{"formula": "Na2Ca6Mn8H3Si15BO45", "sg": "P1", "xc": "r²SCAN+U", "V/N [Å³ per atom]": 11}
{"formula": "MgInF3", "sg": "Pm-3m", "xc": "r²SCAN+rVV10", "V/N [Å³ per atom]": 13}
{"formula": "LiSnN", "sg": "P6_3mc", "xc": "r²SCAN+rVV10", "V/N [Å³ per atom]": 15}
{"formula": "Cd3SiO5", "sg": "P4/nmm", "xc": "DFT (r2SCAN)", "V/N [Å³ per atom]": 13}
{"formula": "GaSnTaO6", "sg": "P4_2nm", "xc": "DFT (r2SCAN)", "V/N [Å³ per atom]": 11}
{"formula": "GaTi4Ge2SbO16", "sg": "Pmma", "xc": "r²SCAN+rVV10", "V/N [Å³ per atom]": 10}
{"formula": "PdSn2", "sg": "F-43m", "experiment": "PdSn2 (I41/acd): volume 21.37 Å³/atom (diffraction)", "xc": "DFT (r2SCAN)", "V/N [Å³ per atom]": 23}
{"formula": "Th3As5S", "sg": "Pmmn", "xc": "DFT (r2SCAN)", "V/N [Å³ per atom]": 24}
{"formula": "Ru2IrPt2Au2", "sg": "I4/mmm", "xc": "DFT (r2SCAN)", "V/N [Å³ per atom]": 15}
{"formula": "Cs2SnTeS4", "sg": "I4/mcm", "xc": "r²SCAN+rVV10", "V/N [Å³ per atom]": 31}
{"formula": "TaMoCN", "sg": "Pmm2", "xc": "DFT (r2SCAN)", "V/N [Å³ per atom]": 11}
{"formula": "ZrCoSi", "sg": "Pnma", "xc": "DFT (r2SCAN)", "V/N [Å³ per atom]": 15}
{"formula": "Li8HgCd3S8", "sg": "Cmm2", "xc": "r²SCAN+rVV10", "V/N [Å³ per atom]": 19}
{"formula": "Co4GeP3", "sg": "P2_1/m", "xc": "DFT (r2SCAN)", "V/N [Å³ per atom]": 12}
{"formula": "LiCuCdSiSe4", "sg": "P21/c", "xc": "r²SCAN+rVV10", "V/N [Å³ per atom]": 24}
{"formula": "orthorhombic indium vanadate", "experiment": "volume 13.53 Å³/atom (diffraction)", "xc": "hybrid DFT (HSE06)", "V/N [Å³ per atom]": 14}
{"formula": "Ga3AlO6", "sg": "Ia-3", "xc": "DFT (r2SCAN)", "V/N [Å³ per atom]": 10}
{"formula": "magnesium bismuthate", "sg": "Pbcn", "xc": "DFT (r2SCAN)", "V/N [Å³ per atom]": 12}
{"formula": "NaY8Mn7O24", "sg": "P-1", "xc": "r²SCAN+U", "V/N [Å³ per atom]": 11}
{"formula": "Ta2Co3Si", "sg": "P6_3/mmc", "xc": "DFT (r2SCAN)", "V/N [Å³ per atom]": 12}
{"formula": "Fe8SnSe18", "sg": "P2_1", "xc": "r²SCAN+rVV10", "V/N [Å³ per atom]": 17}
{"formula": "MnIn31As31Se", "sg": "Cm", "xc": "r²SCAN+rVV10", "V/N [Å³ per atom]": 28}
{"formula": "Zr3Nb2Ge3", "sg": "P63/mcm", "xc": "DFT (r2SCAN)", "V/N [Å³ per atom]": 19}
{"formula": "Rb2PtSe2", "sg": "Immm", "xc": "r²SCAN+rVV10", "V/N [Å³ per atom]": 29}